Simulation summary

1. MgZnO₂ (Pmn2₁): rigid-ion Morse (force field) volume 11.8 Å³/atom
2. Bi (P4/nmm), under 1.5 GPa pressure: PET-OMat-S (machine-learned potential) volume 34.0 Å³/atom; vs expt.: Bi (R-3m) at ambient pressure: volume 35.38 Å³/atom (diffraction)
3. TaNb₃O₈ (Pmmm), +0.5% biaxial strain parallel to (001): MACE-MPA-0 (machine-learned potential) volume 12.3 Å³/atom
4. BaNCSCl (P2₁/m): GGA-PBE volume 24.3 Å³/atom; vs expt.: volume 23.32 Å³/atom (diffraction)
5. BaSrZr₂O₆ (Amm2), uniaxial strain ε = -0.75% along [010]: rigid-ion Morse (force field) (remark: doubtful) volume 14.5 Å³/atom
6. Ga₂PAs (P3m1): GGA-PBE volume 22.2 Å³/atom
7. WRuIr2O8 (Cmmm), +0.5% biaxial strain in the (010) plane: GGA-PBE volume 11.2 Å³/atom
8. MoW3S8 (R3m), -2.25% biaxial strain in the (0001) plane: GFN1-xTB (tight binding) volume 16.4 Å³/atom
9. tetragonal WO₃ (P4/ncc): PET-OMAD-S (machine-learned potential) volume 13.7 Å³/atom; vs expt.: volume 13.74 Å³/atom (diffraction)
10. NiCr₂O₄ (Fd-3m), uniaxial strain ε = -2.25% along [001]: GGA-PBEsol volume 9.9 Å³/atom; vs expt.: unstrained NiCr2O4 (Fd-3m): volume 10.24 Å³/atom (302 K, diffraction)
11. CdAs₂ (I4₁22): r²SCAN volume 25.5 Å³/atom
12. In₂AlP₂Sb (P3m1): GGA-PBEsol volume 26.4 Å³/atom
13. GeSiO₄ (C222₁), uniaxial strain ε = -1% along [001]: GGA-PBEsol volume 14.3 Å³/atom
14. HfZrSi2O8 (Immm): r²SCAN volume 10.2 Å³/atom
15. CsRbPb₂I₆ (P4/mmm): GGA-PBEsol volume 48.6 Å³/atom
16. ErNi₄As₂ (P4₂/mnm): GGA-PBE volume 14.0 Å³/atom; vs expt.: volume 13.98 Å³/atom (diffraction)